First-principles data

Al2AsGa2P3 (#6) by r2SCAN meta-GGA => volume 21 Å³/atom
La2ScAlO6 (lanthanum scandium aluminum oxide) (#12), +1.5% biaxial strain in the (100) plane by MACE-MPA-0 (machine-learned potential) => volume 12 Å³/atom
half-Heusler MnPdSb (#216) by DFT-LDA => volume 18 Å³/atom [experiment: volume 20.16 Å³/atom (diffraction)]
T′-lanthanum cuprate (#139), +2.4% uniaxial strain along [110] by PET-OMat-S (machine-learned potential) => volume 15 Å³/atom [experiment: unstrained La2CuO4 (Cmce): volume 13.63 Å³/atom (diffraction)]
CHfN4Ti4 (#160), -2.25% biaxial strain in the (0001) plane by GFN1-xTB (tight binding) => volume 9 Å³/atom
cubic rubidium hexabromostannate, -1.5% biaxial strain in the (110) plane by DFT-LDA => volume 29 Å³/atom
iron(II,III) sulfide (#216) by DFT (PBEsol) => volume 14 Å³/atom [experiment: Fe3S4 (R-3m): volume 17.13 Å³/atom (diffraction)]
RuCu2Al6 intermetallic (#164) by DFT (PBEsol) => volume 16 Å³/atom
InGaS2 (indium gallium sulfide) (#187) by PBE+D3(BJ) => volume 24 Å³/atom
TiTaRu2 intermetallic (#123), +0.5% biaxial strain in the (001) plane by PET-MAD-S 1.6 (machine-learned potential) => volume 15 Å³/atom
BaSrHf2O6 (barium strontium hafnium oxide) (#160) by DFT (PBE) (remark: doubtful) => volume 14 Å³/atom
WMo3S6Se2 (Cm), at 2 GPa by PBE+D3(BJ) => volume 17 Å³/atom